Simulation summary

| Compound | Symmetry | Case | lab value | Theory | Remark | Result |
|---|---|---|---|---|---|---|
| triclinic SO2 | P1 | - | - | r2SCANh | - | calculated lowest direct band-gap energy E_dir 4.174 eV |
| monoclinic HfAg2S2Se | C2/m | uniaxial strain ε = -1% along [010] | - | DFT-PBEsol | - | hole effective mass (harmonic mean over directions) 0.533 m_e; E_strained − E_unstrained 0.448 meV per atom; uniaxial stress (+ tensile, − compressive) -0.631 GPa |
| rhombohedral Al2In2P3Sb | R3m | -3% equibiaxial strain in (11-20), other strain components zero | - | DFT-PBEsol | - | electronic density of states near the Fermi level (within about 0.2 eV) 0.106 states/eV per atom; E_strained − E_unstrained 22.41 meV per atom; half-trace of the in-plane stress tensor (compression negative) -5.046 GPa |
| monoclinic CoRuMo | P21/m | - | - | DFT-PBEsol | - | average Ru-site bond length (12 nearest neighbors) 2.633 angstrom |
| tetragonal RhHf2 | I4/mmm | - | RhHf2 (Fd-3m): formation enthalpy = -201 kJ/mol, or -0.693 eV per atom (give or take 0.016) | RPA@r2SCAN | - | formation enthalpy -0.6 eV per atom |
| cubic YCaSe2 | Fd-3m | - | - | PET-OMat-S (machine-learned potential) | - | V/N 25 Å^3/atom |
| Ru2Ir9Co | P4/mmm | +0.5% biaxial strain in the (100) plane | - | optPBE-vdW | - | calculated E_g 0.0 eV |
| K2MnCl4Br2 | I4/mmm | +2.4% uniaxial strain along [001], other dimensions held | - | DFT (LDA) | - | average electron effective mass 0.69 m_e |
| Ga5N2P3 | R3m | - | - | PET-OMat-S (machine-learned potential) | - | bulk elastic modulus 91 GPa |
| monoclinic Bi2Hg3S2Cl8 | C2/m | - | volume = 26.40 Å³/atom (293 K, diffraction) | r2SCAN+D3(BJ) | - | V/N 27 Å^3/atom |
| monoclinic SbS2 | C2/m | under biaxial strain of +3% in the (001) plane | - | r2SCAN+D3(BJ) | - | V/N 24 Å^3/atom |
| Hf4Pt4Zn3Cd | P-1 | +2.4% biaxial strain in the (010) plane, other dimensions held | - | AM05 | - | calculated E_g 0.0 eV |
| cubic GaCuF4 | P-43m | P = 4 GPa | - | WC | - | electronic density of states near the Fermi level (within about 0.2 eV) 1.317 states/eV per atom |
| trigonal SnInO3 | P-31m | - | - | DFT (r2SCAN) | - | formation enthalpy -1.6 eV per atom |
| orthorhombic Cu3BaO4 | Cmmm | uniaxial strain ε = +1.5% along [001] | - | hybrid DFT (HSE06) | doubtful | maximum site-projected spin moment 0.647 μB |
| tetragonal Bi4CaO6Br2 | I4/mmm | - | - | BEEF-vdW | - | V/N 21 Å^3/atom |